When antiperovskite Cr3PtN is calculated with TPSS (remark: not the ground state; doubtful), the volume per atom is 11.1 Å³/atom. When ScTiNi4 (F-43m) is calculated with PET-OMat-S (machine-learned potential), the volume per atom is 13.0 Å³/atom. When LiInTe2 (lithium indium ditelluride) (P-3m1, no. 164) (at a pressure of 6 GPa) is calculated with r²SCAN, the volume per atom is 24.1 Å³/atom. When Co1 Ni5 (P4/mmm, no. 123) (-0.8% [110] uniaxial strain) is calculated with MEAM (force field), the volume per atom is 10.9 Å³/atom. When SeOF2 (seleninyl difluoride) (P21/m, no. 11) (at a pressure of 4 GPa) is calculated with r2SCAN+D3(BJ), the volume per atom is 13.2 Å³/atom. Experiment gives SeOF2 (Pca21) at ambient pressure a volume of 16.44 Å³/atom (diffraction). When Al2 Pt1 Sr1 Zn1 (I4mm, no. 107) is calculated with HSE06, the volume per atom is 20.6 Å³/atom. We ran TM on Mo1 Zn4 (Im-3m, no. 229) and found that its volume per atom is 20.1 Å³/atom. When Ge1 O8 Zr3 (I-42m, no. 121) ((110) plane strained biaxially by +2%) is calculated with rigid-ion Morse (force field), the volume per atom is 11.3 Å³/atom. Measurements on unstrained Ge1 O8 Zr3 (I-42m) find a volume of 10.91 Å³/atom (diffraction). We ran LDA on ZrRu4Al3 (P4/mmm) and found that its volume per atom is 13.9 Å³/atom. We ran optB88-vdW on Al1 As1 Ga2 P2 (P-3m1, no. 164) and found that its volume per atom is 18.2 Å³/atom. When Br1 Cs1 K2 O1 (P4/mmm, no. 123) is calculated with r²SCAN, the volume per atom is 32.1 Å³/atom. We ran SOGGA on Zr2TiCu (P4/mmm) and found that its volume per atom is 18.0 Å³/atom.